Calculated properties

[r²SCAN] Al3AsLi2S4 (I-4m2, #119): bulk modulus = 55 GPa
[r²SCAN] CoIrBe2 (Fm-3m), no spin: bulk modulus = 238 GPa
[r²SCAN] N30Sc9Ti16 (C2/m, #12): bulk modulus = 190 GPa
[r2SCAN+U] Mo2NaO4 (C2/c, #15): bulk modulus = 116 GPa
[r²SCAN] AsFePd (P21/m, #11): bulk modulus = 127 GPa
[r²SCAN] Pb2PoS (P-3m1, #164): bulk modulus = 46 GPa
[r²SCAN] La3PbRu (P63/mmc, #194): bulk modulus = 43 GPa
[r²SCAN] Ni8Sc3Ti5 (Pm-3m, #221): bulk modulus = 139 GPa
[PBEsol] NNiSr (Pnma, #62): bulk modulus = 71 GPa
[r²SCAN] FePtRe2 (P-6m2, #187): bulk modulus = 290 GPa
[r2SCAN+U] α-O4Sr2V (I4/mmm, #139): bulk modulus = 131 GPa [measured: bulk modulus = 135 GPa (powder, Vinet fit)]
[r²SCAN] BaGe2 (barium digermanide) (P-3m1, #164): bulk modulus = 48 GPa
[r²SCAN] CaF2 (Fm-3m): bulk modulus = 90 GPa [measured: bulk modulus = 82.7 GPa (cubic, single crystal)]
[r2SCAN+rVV10] Fe2N2Nb (P-3, #147): bulk modulus = 174 GPa
[r2SCAN+U+rVV10] Cl6MnRb4 (R-3c, #167): bulk modulus = 20 GPa
[PBEsol] C3PtTa4 (P63/mmc, #194): bulk modulus = 305 GPa